{"formula": "La3Mg4In4", "sg": "Immm, No. 71", "xc": "DFT-r2SCAN", "ΔHf [eV per atom]": -0.52}
{"formula": "Y2NiGa", "sg": "P21/m, No. 11", "xc": "DFT-r2SCAN", "ΔHf [eV per atom]": -0.53}
{"formula": "AgZn2AlS4", "sg": "I-42m", "xc": "r2SCAN+rVV10", "ΔHf [eV per atom]": -0.93}
{"formula": "TiTeS", "sg": "P-3m1, No. 164", "xc": "r2SCAN+rVV10", "ΔHf [eV per atom]": -1.14}
{"formula": "Nd2Nb3Si4", "sg": "P21/c", "xc": "DFT-r2SCAN", "ΔHf [eV per atom]": -0.78}
{"formula": "K2HgO2", "sg": "I4/mmm", "xc": "DFT-r2SCAN", "ΔHf [eV per atom]": -1.20}
{"formula": "RbSn4O8", "sg": "I4/m, No. 87", "xc": "DFT-r2SCAN", "ΔHf [eV per atom]": -1.78}
{"formula": "RaRuO3", "sg": "Pm-3m, No. 221", "xc": "DFT-r2SCAN", "ΔHf [eV per atom]": -1.90}
{"formula": "MoGeAs", "sg": "C2/m, No. 12", "xc": "DFT-r2SCAN", "ΔHf [eV per atom]": -0.18}
{"formula": "ThCr2Si2-type BaRu2As2", "case": "spin polarisation off", "xc": "r2SCAN+rVV10", "ΔHf [eV per atom]": -0.81}
{"formula": "FeCoGe4", "sg": "P4/nmm, No. 129", "xc": "DFT-r2SCAN", "ΔHf [eV per atom]": 0.30}
{"formula": "GeSe2", "sg": "P-3m1", "xc": "vdW-DF3-opt2", "ΔHf [eV per atom]": -0.12, "lab value": "GeSe2 (P21/c): formation enthalpy = -102 kJ/mol, or -0.353 eV per atom (by combustion calorimetry in fluorine)"}
{"formula": "ordered Fe3Ge0.5Si0.5", "sg": "P4/mmm, No. 123", "xc": "DFT-r2SCAN", "ΔHf [eV per atom]": -0.11}
{"formula": "Ti2ZnN", "sg": "Cmcm, No. 63", "xc": "DFT-r2SCAN", "ΔHf [eV per atom]": -1.18}
{"formula": "TiTaC2", "sg": "P4/mmm, No. 123", "xc": "DFT-r2SCAN", "ΔHf [eV per atom]": -0.90}
{"formula": "Hf3CN2", "sg": "P-3m1", "xc": "DFT-r2SCAN", "ΔHf [eV per atom]": -1.69}
{"formula": "CuAlSeS", "sg": "I212121", "xc": "DFT-r2SCAN", "ΔHf [eV per atom]": -0.85}
{"formula": "Y36W5SeO72", "sg": "P-1, No. 2", "xc": "DFT-r2SCAN", "ΔHf [eV per atom]": -3.56}
{"formula": "double perovskite Sr2MgUO6", "xc": "r2SCAN+rVV10", "ΔHf [eV per atom]": -3.35}
{"formula": "La4Al3O10", "sg": "I4/mmm", "xc": "DFT-r2SCAN", "ΔHf [eV per atom]": -3.52}
{"formula": "Ba3La2Ti2Nb2O15", "sg": "P321, No. 150", "case": "spin polarisation off", "xc": "DFT-r2SCAN", "ΔHf [eV per atom]": -3.39}
{"formula": "Cu8Cd3Sn4MoTe8Se8", "sg": "Cm, No. 8", "xc": "r2SCAN+rVV10", "ΔHf [eV per atom]": -0.25}
{"formula": "Cu12As4S13", "sg": "I-43m, No. 217", "xc": "DFT-r2SCAN", "ΔHf [eV per atom]": -0.29, "lab value": "formation enthalpy = -674 kJ/mol (at 298 K, by electromotive force measurements)"}
{"formula": "Mg18Zn17SnSe18S18", "sg": "P3m1", "xc": "HSEsol", "ΔHf [eV per atom]": -1.18}